Calculated properties

Task: estimate the PET-MAD-S 1.6 (machine-learned potential) result for NaTl$_2$GaF$_6$ [P-3m1].
Answer: bulk modulus 14 GPa

Task: estimate the r²SCAN result for AlBP$_2$ [R3m] (sheared by +1.2% between the [1-100] and [0001] axes).
Answer: energy relative to the unstrained structure 0.491 meV per atom and shearing stress 0.819 GPa

Task: estimate the PBEsol result for AuZnAl$_4$ [I4$_1$/amd] (with the lattice vectors of NiZnAl$_4$).
Answer: ρ(300 K) 6.2 uOhm cm

Task: estimate the HSE06+D3(BJ) result for ordered Ga$_{0.5}$Al$_{0.5}$Te$_{0.125}$Se$_{0.875}$ [P3m1] (under uniaxial strain of -1% in the [11-20] direction).
Answer: calculated minimum direct energy gap 1.832 eV, energy relative to the unstrained structure 0.725 meV per atom and tension-positive uniaxial stress -0.963 GPa

Q: What does PET-OMat-S (machine-learned potential) give for La$_2$NiPd$_3$As$_4$ [C222]?
A: The ΔE$_f$ is -0.88 eV atom⁻¹.

Q: What does r2SCAN+SOC give for Mo4C3 [Cmmm]?
A: The near-Fermi-level density of states (DOS, window half-width ≈ 0.2 eV) is 0.406 states/eV per atom.

Q: What does WC give for the barium lanthanum ruthenium oxide Ba2LaRuO6 [No. 148] (+2% strain along [11-20], no Poisson relaxation) (remark: not the ground state)?
A: The largest single-site spin moment (m$_{max}$) is 1.865 μB.
When unstrained Ba2LaRuO6 (P-1) is measured, the ordered moment is 1.96 μB (powder, for Ru, neutron diffraction).

Q: What does PBEsol give for Cd$_6$S$_2$TeSe$_3$ [Cm]?
A: The ρ is 5.474 g/cm^3, the avg. NN distance r$_{NN}$ is 2.590 Å, the lattice parameter a is 22.28 Å, the unit-cell parameter b is 4.293 Å, the cell parameter along the c axis is 7.413 Å and the lattice parameter β (conventional cell) is 109.3 deg.

Q: What does r2SCAN+rVV10 give for Ga2O3 [Pbcn] (+1% uniaxial strain along [001])?
A: The energy relative to the unstrained structure is 0.884 meV per atom and the tension-positive uniaxial stress is 3.018 GPa.

Q: What does PBEsol give for ordered RbSbS$_{0.5}$TeSe$_{0.5}$ [P1] (remark: doubtful)?
A: The directional harmonic mean hole mass ⟨1/m$_h$*⟩⁻¹ is 1.099 m₀.

Q: What does MACE-MPA-0 (machine-learned potential) give for PtNiSi [P4/nmm]?
A: The G$_H$ is 42.28 GPa, the Hill Young's modulus E$_H$ is 118.5 GPa, the single-crystal elastic constant C11 is 240.0 GPa, the single-crystal elastic constant C12 is 186.3 GPa, the single-crystal elastic constant C13 is 162.3 GPa and the single-crystal elastic constant C33 is 312.6 GPa.

Task: estimate the LDA result for Ir2Ni [P-3m1] (+2% uniaxial strain along [11-20]).
Answer: lowest optical-branch frequency at the BZ center (negative for an imaginary mode) 97.43 cm^-1

Task: estimate the HSE06 result for ordered Mg$_{0.6}$Hg$_{0.4}$O [I4/mmm] (remark: doubtful: it includes the strain energy of another functional's geometry).
Answer: ΔE$_f$ -1.61 eV atom⁻¹

Task: estimate the HSE06 result for BaSeI [Immm] (with the lattice vectors of BaTeI).
Answer: calculated electronic band gap 3.05 eV

Q: What does PBEsol give for Al$_3$B$_2$As$_5$ [R3m] (remark: without LO-TO splitting)?
A: The ω$_{max}$(Γ) is 654 cm^-1.

Task: estimate the PET-OMAD-S (machine-learned potential) result for HfTaMo$_2$ [P4/mmm].
Answer: ΔE$_f$ -0.07 eV atom⁻¹

Q: What does HSE06 give for ordered In$_{0.5}$Ga$_{0.5}$P$_{0.5}$Sb$_{0.5}$ [P3m1] (sheared by +4.5% between the [0001] and [1-100] axes)?
A: The lowest optical-branch frequency at the BZ center (negative for an imaginary mode) is 48.78 cm^-1.

Task: estimate the PBEsol result for GaAl6As7 [I-4m2].
Answer: single-crystal elastic constant C13 53.66 GPa, single-crystal elastic constant C33 107.6 GPa, single-crystal elastic constant C44 51.71 GPa, Poisson's ratio (Hill) 0.265, estimated Vickers hardness (empirical correlation) 6.052 GPa and isotropic aggregate V$_P$ 5.646 km/s

Q: What does r²SCAN give for SrMgAl [P4/nmm]?
A: The V/N is 29.5 Å³ per atom.

Q: What does CHGNet 0.3.0 (machine-learned potential) give for NbMoPd [P4/nmm] (under biaxial strain of -1% in the (001) plane) (remark: without LO-TO splitting)?
A: The ω$_{max}$(Γ) is 158 cm^-1.

Q: What does r²SCAN give for Cu$_4$Ni$_2$Sn$_3$Sb$_3$ [R32]?
A: The near-Fermi-level density of states (DOS, window half-width ≈ 0.4 eV) is 0.384 states/eV per atom, the max. Γ phonon freq. (computed cell) is 241.4 cm^-1 and the mixing enthalpy with respect to P-6m2 Ni$_2$SnSb and P-6m2 Cu$_2$SnSb is 1.934 meV per atom.

Q: What does PBEsol give for ordered TiTa$_{0.5}$Nb$_{0.5}$N$_2$ [P3m1]?
A: The near-Fermi-level density of states (DOS, window half-width ≈ 0.2 eV) is 0.453 states/eV per atom, the G$_H$ is 53.17 GPa, the Hill Young's modulus E$_H$ is 148.0 GPa, the single-crystal elastic constant C11 is 295.7 GPa, the single-crystal elastic constant C12 is 176.5 GPa and the single-crystal elastic constant C13 is 188.4 GPa.

Task: estimate the HSEsol result for lead metavanadate [C2/m] (remark: without LO-TO splitting).
Answer: ω$_{max}$(Γ) 1034 cm^-1

Task: estimate the LDA result for SrFeIrSe$_6$ [P312] (remark: doubtful).
Answer: V/N 21.4 Å³ per atom